Simulation summary

| formula | space group | theory | remark | net magnetic moment μ [μB/atom] | lab value |
|---|---|---|---|---|---|
| Eu3Pt3Si2P | P-62m | r²SCAN+rVV10 | the magnetic order is undecided | 2.3 | - |
| VFe3 | P42/mnm | DFT (r2SCAN) | - | 1.4 | - |
| ZrBrCl | C2/m, no. 12 | r²SCAN+rVV10 | - | 0.0 | - |
| ScSBr | Pmmn, no. 59 | DFT (r2SCAN) | - | 0.0 | - |
| KBa$_2$Ta$_3$O$_{10}$ | Amm2, no. 38 | hybrid DFT (HSE06) | - | 0.0 | - |
| FePd | I4$_1$/amd, no. 141 | DFT (r2SCAN) | - | 1.8 | Fe0.5Pd0.5 (alloy, Fm-3m): saturation moment per atom = 1.586 μB |
| ScPt$_3$ | Pm$\bar{3}$n, no. 223 | DFT-PBE | - | 0.0 | - |
| Tl$_2$InReO$_6$ | Fm$\bar{3}$m, no. 225 | r²SCAN+rVV10 | - | 0.0 | - |
| NaMg2InTe4 | I-42m | r²SCAN+rVV10 | - | 0.0 | - |
| Cs$_3$AuSe | P4/nmm, no. 129 | r²SCAN+rVV10 | - | 0.0 | - |
| NbSe$_2$ICl | P$\bar{1}$, no. 2 | r²SCAN+rVV10 | - | 0.0 | - |
| PuCrH$_9$ | P$\bar{6}$m2, no. 187 | DFT (r2SCAN) | - | 0.0 | - |